Simulation summary

compound, symmetry, experimental value, functional, remark, formation energy [eV/atom]
RhSn4, Ccce, -, hybrid DFT (HSE06), doubtful: it includes the strain energy of another functional's geometry, -0.31
V4Nb2MoWTe16, Amm2, -, r2SCAN+rVV10, -, -0.38
Sc2TiZn6, P6/mmm, -, PET-OMat-S (machine-learned potential), -, -0.30
ordered ScMnSi0.5Ge0.5, Pmn21, -, DFT-PBEsol, not the ground state, -0.61
IrCo6Ni5, Immm, -, DFT-PBEsol, -, 0.02
Ca2Ir2Ni, Immm, -, PET-OMat-S (machine-learned potential), -, -0.34
TiNbO4, I41md, -, SevenNet-l3i5 (machine-learned potential), -, -2.71
Ir5ZnAl4, P4/mmm, -, PET-OMat-S (machine-learned potential), -, -0.83
Hf2NbWC3, P-1, -, DFT (r2SCAN), -, -0.79
AuAg3, Cmcm, -, DFT-PBEsol, -, -0.03
K2SnSeTe, P21/m, -, hybrid DFT (HSE06), -, -0.91
ordered WAl0.5In0.5O4, P-3m1, -, DFT (LDA), doubtful: it includes the strain energy of another functional's geometry, -2.01
FeCo3B2, Fmm2, -, MACE-MPA-0 (machine-learned potential), -, -0.28
Y2GeCl2, R-3m, -, DFT (LDA), doubtful: it includes the strain energy of another functional's geometry, -1.81
FeRuPd6Ni4, C2/m, -, hybrid DFT (HSE06), -, -0.21
tetragonal SrTiO3, -, "SrTiO3 (Pm-3m): formation enthalpy = -3.463 eV/atom (298 K, Kubaschewski's thermochemical tables)", RPA@r2SCAN, -, -3.40